Sn$_3$Ge$_4$Si$_3$ (space group Cm) / GFN1-xTB (tight binding) / bulk modulus K: 68 GPa
L10 PdCo, collinear AFM, moments changing sign from one (110) plane to the next / GGA-PBE / magnetization M: 0.00 μ_B/atom [observed: PdCo (alloy, Fm-3m): saturation moment per atom = 1.165 μB (magnetic induction)]
Ge$_2$Si$_3$ (space group R$\bar{3}$m), biaxial ε$_∥$ = +1.5%, (11$\bar{2}$0) plane / GGA-PBE / lattice parameter c: 49.01 Å / theoretical density: 3.436 g/cc / mean distance to the closest neighbouring atom: 2.421 Å / minimum first-shell distance around Si: 2.397 Å / d$_{max}$ from Si to its first coordination shell: 2.453 Å / out-of-plane strain ε$_⊥$ for the (11$\bar{2}$0) orientation: -0.610 %
Cd$_{13}$Na (space group Fm$\bar{3}$c) / PET-OMat-S (machine-learned potential) / volume per atom: 24.8 Å³/atom
AgLiF$_2$ (space group Cm) / GGA-PBEsol (remark: doubtful: the differences between the cells may be largely numerical noise or rounding) / m$_e$*: 0.74 m_0
TaNbCo6 (space group P4/mmm), at 16 GPa / PET-OMAD-S (machine-learned potential) / volume per atom: 10.9 Å³/atom
AlInO$_3$ (space group I4/mcm) / GGA-PBEsol / volume per atom: 9.9 Å³/atom
rock-salt vanadium(III) nitride / PET-MAD-S 1.6 (machine-learned potential) / ΔH$_f$: -1.18 eV/atom [observed: formation enthalpy = -217.1 kJ/mol, or -1.125 eV/atom (298.15 K)]